Simulation summary

RuSn4 (I4/mmm); r2SCAN; imaginary part of the interband dielectric function at 0.5 eV 17; imaginary part of the interband dielectric function at 0.75 eV 28; imaginary part of the interband dielectric function at 1 eV 34; imaginary part of the interband dielectric function at 1.25 eV 27; imaginary part of the interband dielectric function at 1.5 eV 17; imaginary part of the interband dielectric function at 2 eV 19
RuRh3Pt4 (C2/m); r2SCAN; color coordinate L* 92; CIELAB a* (+ red, − green) 0.00; b* 3; chroma C* 3
CsC4O3N2H4I (P-1); r2SCAN; calculated E_g^dir 3.08 eV; calculated E_g^SOC 2.85 eV
Y2Rh4Ga5 (Fmmm); r2SCAN; occupation n_4d per Y atom 1.9; E_F-referenced center of mass of the occupied Y 4d partial DOS -2.24 eV; occupation n_4d per Rh atom 8.4; E_F-referenced center of mass of the occupied Rh 4d partial DOS -2.54 eV; occupation n_4s per Ga atom 1.1; E_F-referenced center of mass of the occupied Ga 4s partial DOS -7.16 eV
ordered Rb0.5Na0.5InI3 (R3); r2SCAN+rVV10; shortest In–I bond length 2.93 Å; shortest Na–I bond length 3.30 Å; shortest Rb–I bond length 3.55 Å
CrTa2SeS5 (Cm); r2SCAN+rVV10; C44 9.8 GPa; C55 11.8 GPa; C66 53.3 GPa; C15 -2.3 GPa; C25 3.0 GPa; C35 -0.5 GPa
CuAgZn (C2/m); r2SCAN; spectral width of the hyperbolic regime 0.00 eV; mean interband ε″ (800–2500 nm) 13
FeRuIrSi (F-43m); r2SCAN; Fe 3d projected DOS at the Fermi level (states/eV per Fe atom) 1.27; Ru 4d projected DOS at the Fermi level (states/eV per Ru atom) 0.31; Ir 5d projected DOS at the Fermi level (states/eV per Ir atom) 0.31; Si 3p projected DOS at the Fermi level (states/eV per Si atom) 0.097
CoMnCrO4 (P4122); r2SCAN+U; CBM effective mass 1.80 m₀
Cs4K2BiAs (P-6m2); r2SCAN+SOC; spin splitting of the valence band 17 meV; VB spin-splitting coefficient α 0.20 eV Å; spin splitting Δ_CB 0.00 meV
HfNb2Mo3 (P4/mmm); r2SCAN; shortest Nb–Mo bond length 2.76 Å; shortest Hf–Mo bond length 2.87 Å
Mg2NiAl3 (P63/mmc); r2SCAN (remark: metallic, and in good metals electrons carry most of the heat); electronic contribution to the thermal conductivity at 300 K (Wiedemann–Franz law) 68 W/(m·K); ratio of bulk to shear moduli (K/G) 1.53; v_l 7.22 km/s; S-wave velocity V_S 4.27 km/s; mean sound velocity v_m 4.73 km/s; T_Debye 557 K; minimal lattice thermal conductivity (k_min) 1.4 W/(m·K)
InSnSe2 (R-3m); r2SCAN+rVV10; imaginary part of the interband dielectric function at 3 eV 25; imaginary part of the interband dielectric function at 5 eV 6.0
L12 YPd3; r2SCAN; E_form -0.88 eV per atom; vs experiment: formation enthalpy = -316 kJ/mol (give or take 0.067, by direct synthesis calorimetry)
Bi2MgHfO6 (P21/c); r2SCAN; energy separation between the two highest valence bands 0.00 eV
C22H40N2O4 (P-1); r2SCAN+rVV10 shifted to the HSE06 gap; static refractive index n(0) 1.59; high-frequency dielectric constant 2.54; n at 589 nm 1.61; optical anisotropy Δn in the long-wavelength limit 0.132; birefringence value (Δn) at λ = 589 nm 0.142; Abbe number (ν_d) 52
Mn2FeI6 (C2/m); r2SCAN+U+rVV10 shifted to the HSE06 gap; static refractive index n(0) 2.20; high-frequency dielectric constant 4.83; n at 589 nm 2.30; optical anisotropy Δn in the long-wavelength limit 0.085; birefringence value (Δn) at λ = 589 nm 0.113; Abbe number (ν_d) 16
YPt7Sn2P2 (I4/mmm); r2SCAN; dip position in the reflection spectrum 700 nm; minimum reflectance of the dip 50 %
LaPdZnAl2 (Imm2); r2SCAN; optical absorption per unit volume of a small spherical particle in water between 400 and 700 nm 22 μm²/μm³; optical absorption per unit volume of a small spherical particle in water between 700 and 1350 nm 5.0 μm²/μm³
YCu3Pt4O12 (Im-3); r2SCAN+U; abs(m_spin) on Cu (SOC) 0.58 Bohr magnetons; total spin magnetization with SOC 2.26 μB per formula unit
Rb3Np2PuSe6 (C2/m); r2SCAN+rVV10; volume per atom 31.9 Å³ per atom
ZrNiAl-type LaPdSn; r2SCAN; intensity reflection coefficient at 450 nm 48 %; intensity reflection coefficient at 550 nm 51 %; intensity reflection coefficient at 633 nm 55 %; intensity reflection coefficient at 650 nm 55 %
Mg2PtSi2 (P4/mbm); r2SCAN; Fermi-level density of states 0.30 per eV per atom
ScNi2Ga (Fm-3m); r2SCAN; color coordinate L* 76; CIELAB a* (+ red, − green) -5; b* 10; chroma C* 11
Ba2CuFe2F14 (P-1); r2SCAN+U; energy above hull (E_hull) 54 meV/atom; ρ 4.38 g/cm3
Rb2CePmS4 (P2/m); r2SCAN+rVV10; CBM effective mass 0.76 m₀
InGaRhS4 (Imma); r2SCAN; resistivity–mean free path product along the worst axis 48.6 ×10⁻¹⁶ Ω m²
Sr3CaMg (C2/m); r2SCAN; bulk elastic modulus 15 GPa
IBrCl5 (C2); r2SCAN+rVV10; mean Bader atomic volume of iodine 22.7 Å^3; mean Bader atomic volume of bromine 34.7 Å^3; mean Bader atomic volume of chlorine 31.2 Å^3
RbPbScF6 (Imma); r2SCAN+SOC; spin splitting of the valence band 0.00 meV; VB spin-splitting coefficient α 0.00 eV Å; spin splitting Δ_CB 0.00 meV; conduction-band spin-splitting coefficient α 0.00 eV Å
Ca2LaSi4 (Immm); r2SCAN; calculated E_gap 0.00 eV
Fr2NaInCl6 (Fm-3m); r2SCAN+rVV10; volume per atom 29.3 Å³ per atom